SevenNet-l3i5 (machine-learned potential) predicts that the hafnium niobium titanium carbide Hf2Nb2TiC5 (space group R3m, #160) has a lowest zone-centre optic mode frequency (negative when imaginary) of 81.40 cm-1.
GGA-PBE gives GaAl2SbAs2 (space group P3m1, #156) a density ρ of 4.239 g cm⁻³, a mean distance to the closest neighbouring atom of 2.517 Å, a lattice parameter a of 4.180 Å, a length of lattice vector c of 10.23 Å and an average Sb-site bond length (4 nearest neighbors) of 2.635 Å.
GGA-PBEsol predicts that the barium zirconium oxide Ba3Zr2O7 (space group I4/mmm, #139) has a V/N of 16 A^3/atom.
Measurements on AuBr (I41/amd) find a volume of 27.85 Å³/atom (diffraction). PET-MAD-S 1.6+D3(BJ) (machine-learned potential) gives I-AuBr a V/N of 28 A^3/atom.
Experiment gives TiAu (orthorhombic Pmma) an ordered moment of 0.15 μB (for Ti, neutron diffraction). HSE06 predicts that B2 TiAu has a maximum atom-resolved spin moment of 1.143 μB.
In the lab, CdS (P63mc) shows a shear modulus of 15 GPa and a Young's modulus of 45 GPa. In the lab, CdS (hexagonal, P63mc) shows a Poisson's ratio of 0.38 (polycrystal, 293 K). CHGNet 0.3.0 (machine-learned potential) predicts that rock-salt CdS has a GH of 15.88 GPa, a Hill Young's modulus EH of 44.52 GPa, a C11 of 102.0 GPa, a C12 of 61.87 GPa, a C44 of 13.57 GPa and a νH of 0.401.
PBE+D3(BJ) predicts that AlB2As3 (space group P-3m1, #164) has a DOS within ~0.4 eV of EF of 0.336 states/eV per atom.
GGA-PBEsol predicts that Cs2SeBr6 (space group Fm-3m, #225) has a lattice parameter a of 10.68 Å, a density ρ of 4.499 g cm⁻³, a mean distance to the closest neighbouring atom of 2.843 Å, a shortest center-to-vertex distance in the Br coordination polyhedron of 2.577 Å and a longest Br–X distance (X = first-shell neighbor) of 2.577 Å.
As measured, HfO2 (phase not stated) has a band gap of 5.9 eV. mBJ predicts that o-HfO2 (space group Pca2_1, #29) has a calculated Eg of 6.1 eV.
PBE+D3(BJ) predicts that WReS2Se2 (space group P-6m2, #187) (pressure: 2 GPa) (remark: doubtful) has a density of states at the Fermi level of 0.344 states/eV per atom.
When PbTiO3 (P4mm) at ambient pressure is measured, the volume is 12.63 Å³/atom (diffraction). GGA-PBE gives PbTiO3 (space group Pm-3m) (at 5 GPa) a V/N of 12 A^3/atom.
GGA-PBE predicts that the hafnium zirconium oxide HfZrO4 (space group P-4m2, #115) ((001)-plane biaxial strain: -1.6%) has an effective mass of electrons of 0.92 m_0.
GGA-PBEsol predicts that Sb4S2TeSeI4 (space group Pm, #6) (under +1.2% shear between [010] and [100]) has a calculated direct band gap of 1.047 eV.
r²SCAN gives SrNi2S3O9 (space group P2_1, #4) a maximum atom-resolved spin moment of 1.710 μB.
In experiments on unstrained RuAs2 (Pnnm), the volume is 16.61 Å³/atom (diffraction). GGA-PBEsol gives marcasite-type RuAs2 (uniaxial [010] strain of +1.5%) a V/N of 17 A^3/atom.
SCAN gives the tin magnesium oxide Sn5MgO6 (space group P4mm, #99) ((001)-plane biaxial strain: +2.25%) a hole conductivity effective mass (directional harmonic mean) of 1.471 m_0.
r²SCAN predicts that Cd2SnSe2Te (space group P3m1, #156) (pressure: 1.5 GPa) has a DOS within ~0.2 eV of EF of 0.110 states/eV per atom.
HSE06@PBE predicts that a sheet of ZrPtS2Se2 (+4.5% uniaxial strain along the shortest lattice vector) has a calculated Eg of 1.2 eV.
GGA-PBEsol gives CaSrO4 (space group I422) (+1.5% uniaxial strain along [001]) a V/N of 13 A^3/atom.
WC predicts that Ag2Si2O5 (space group P2, #3) (remark: doubtful) has a hole conductivity effective mass (directional harmonic mean) of 3.159 m_0.
MACE-MPA-0 (machine-learned potential) predicts that GeTi2SnO6 (space group P4/mmm, #123) has a ΔHf of -2.2 eV atom⁻¹.
SevenNet-0 (machine-learned potential) gives the scandium gallium aluminum oxide Sc2GaAlO6 (space group R3, #146) a C44 of 87.61 GPa, a νH of 0.314, a longitudinal sound velocity vl (polycrystalline) of 8.366 km/s, an isotropic aggregate VS of 4.353 km/s and a ΘD (elastic) of 659.4 K.
In the lab, unstrained BiBr3 (C2/m) shows a volume of 36.37 Å³/atom (diffraction). LDA gives the bismuth bromide BiBr3 (space group P6_322, #182) ((0001)-plane biaxial strain: -4.5%) a V/N of 31 A^3/atom.
r²SCAN gives the lithium cobalt manganese oxide LiCoMn2O6 (space group C2/m, #12) a maximum atom-resolved spin moment of 2.940 μB.
LDA gives the Mn-Au compound MnAu (space group Pm-3m, #221) (remark: not the ground state) a V/N of 15 A^3/atom.
rigid-ion Morse (force field) gives GeSiO4 (space group P3, #143) (P3 site ordering, fraction of unlike pairs = 62%) a ΔE relative to the P321 configuration of -4.097 meV atom⁻¹.
PET-OMAD-S (machine-learned potential) gives the hafnium vanadium carbide Hf4VC5 (space group R-3m, #166) a V/N of 11 A^3/atom.
rev-vdW-DF2 gives GeBi3SbSe7 (space group P3m1, #156) (remark: doubtful: the gap is so narrow that the bands may be inverted) a hole conductivity effective mass (directional harmonic mean) of 0.159 m_0.
Experiment gives LuNi2B2C (I4/mmm) a = 3.472 Å (298 K). GGA-PBEsol gives LuNi2B2C (space group I4/mmm, #139) a lattice parameter a of 3.429 Å, a length of lattice vector c of 10.48 Å, a density ρ of 8.782 g cm⁻³ and a mean distance to the closest neighbouring atom of 1.834 Å.
As measured, GaN (P63mc) has a band gap of 3.4 eV (bulk). GW (G₀W₀@PBE) predicts that wurtzite GaN has a calculated Eg of 3.1 eV.
GGA-PBEsol gives the platinum cobalt boride PtCoB2 (space group Pmn2_1, #31) (keeping the FeCoB2 lattice) a DOS within ~0.2 eV of EF of 0.536 states/eV per atom.
LDA predicts that the Ni-Cu-In-Bi compound Ni3Cu3InBi (space group Pm, #6) (under biaxial strain of +1% in the (001) plane, other dimensions fixed) has a DOS within ~0.2 eV of EF of 0.543 states/eV per atom, an E(ε) − E(0) of 2.728 meV atom⁻¹ and a ⟨σ∥⟩ (tension positive) of 3.136 GPa.